First-principles data

formula	symmetry	expt.	method	ΔHf [eV atom⁻¹]
kagome metal CsTi3Bi5	-	-	HSE06, corrected for spin-orbit coupling	-0.34
barium dysprosium copper oxide BaDy2CuO5	No. 62	-	RPBE	-2.52
tantalum nitride Ta3N5	No. 63	formation enthalpy -849.8 kJ/mol, or -1.101 eV/atom (powder, high-temperature oxide melt drop solution calorimetry)	LAK	-1.30
Pd2Al intermetallic	No. 62	-	PET-OMATPES (a learned potential that was trained on r2SCAN), at its own relaxed structure and not DFT's	-0.84
rock-salt NbC	Fm-3m	formation enthalpy -138.1 kJ/mol (cubic, 298 K)	PBE	-0.54
tetradymite-type Sb2Te2Se	-	-	r2SCAN+D3	-0.20
B2 YRh	No. 221	formation enthalpy -152 kJ/mol, or -0.789 eV/atom (298 K, high temperature calorimetry)	PET-OMATPES (a learned potential that was trained on r2SCAN), at its own relaxed structure and not DFT's	-0.90
thorianite (ThO2)	-	formation enthalpy -1227 kJ/mol (298.15 K, quoted from Huber et al.)	HSE06	-4.03
Ba3ZnSb2O9	P63/mmc	-	HSE06+D3	-2.28
kyawthuite (BiSbO4)	-	-	HSEsol	-1.43
pyrite-type NiS2	-	formation enthalpy -131.4 kJ/mol, or -0.454 eV/atom (298 K)	r2SCAN0	-0.80
Lu5Sn3 intermetallic	No. 193	-	HSE06	-0.76
cubic perovskite KMnF3	Pm-3m	-	r2SCAN0	-3.19
skutterudite RhAs3	-	-	PBEsol	-0.46
NaCl-type HfC	-	formation enthalpy -225.9 kJ/mol (cubic, 298 K)	r2SCAN, corrected for spin-orbit coupling	-1.09
B33 ZrPd	-	ZrPd (Cm): formation enthalpy -122.6 kJ/mol (high-temperature mixing calorimetry at 1400 K)	r2SCANh	-0.73